Calculated properties

- KH8N3 [C2221, No. 20]: r2SCAN meta-GGA lattice parameter along the a axis 6.852 Å, unit cell dimension b 9.836 Å, cell parameter along the c axis 6.590 Å; vs experimental value: a = 6.839, b = 9.953, c = 6.59 Å (on the paper's own axes)
- SiS2 [Pna21, No. 33], (100)-oriented surface, film thickness 11.7 Å: DFT (PBEsol) ionization energy 6.2 eV
- Mo2Sb3 [C2/m, No. 12]: r²SCAN+SOC (remark: doubtful: it includes the strain energy of another functional's geometry) formation energy from the elements 0.0 eV per atom
- Ru3Ir3Co [R3m, No. 160], (11-20)-oriented surface, film thickness 5.3 Å: r2SCAN meta-GGA (remark: doubtful) electron work function 4.8 eV
- Ti3Zn2O, (001) thin film, about 8 Å thick, orientation given in the ordered crystal's axes, with chromium in place of the outermost titanium: DFT (PBEsol) N(E) within ~0.2 eV of E_F 0.796 states/eV per atom, spin polarisation in the vicinity of the Fermi level 0.03 %, largest on-site spin moment 2.931 μ_B
- CrTe2I [C2/m], neutral Cr vacancy, 24-atom cell, from the pure elements: PET-OMat-S+D3(BJ) (machine-learned potential) ΔE_f 1.7 eV
- HfTa2Nb3N6 [P-6m2, No. 187], N-site O (O_N) (next to 6 Nb), substitution level 1/24: HSE06 hybrid DFT energy of substitution -0.7 eV
- MgAuZn2 [I-4m2, No. 119], (100)-oriented surface, film thickness 6.1 Å: rev-vdW-DF2 (remark: doubtful: it includes the strain energy of another functional's geometry) surface energy σ 1.0 J/m^2
- TiPt4Ni3Si8 [Pm]: r2SCAN meta-GGA lattice parameter along the a axis 5.973 Å, unit cell dimension b 3.490 Å, cell parameter along the c axis 10.81 Å
- Ca2MgPd2 [Immm]: SevenNet-0 (machine-learned potential) formation energy from the elements -0.7 eV per atom
- Co3Si [I4/mcm]: PBEsol+DMFT largest paramagnetic-state d-shell local moment at long times 0.339 μ_B, highest instantaneous on-site magnetic moment of the d electrons 1.450 μ_B
- Sr5Zn6 [C2/m, No. 12], Zn-site Mg (Mg_Zn) (site 3 of 3), substitution level 1/18: vdW-DF-cx (remark: doubtful: it includes the strain energy of another functional's geometry) energy of substitution 0.5 eV
- MgPb4S4Se [C2/m], (010) surface, 8.2 Å film: r²SCAN+SOC (remark: doubtful: it includes the strain energy of another functional's geometry) surface energy σ 0.3 J/m^2
- Sn3Se4 [C2/m, No. 12], (110)-oriented surface, film thickness 7.6 Å: DFT (PBEsol) surface energy σ 0.4 J/m^2
- Ga3P2As [P3m1, No. 156]: DFT (PBEsol) calculated largest spacing between adjacent energy levels near the Fermi level 0.866 eV, calculated E_LUMO − E_HOMO 0.866 eV
- CsCdInP2 [C2/m, No. 12]: r²SCAN+SOC volume 31 Å3/atom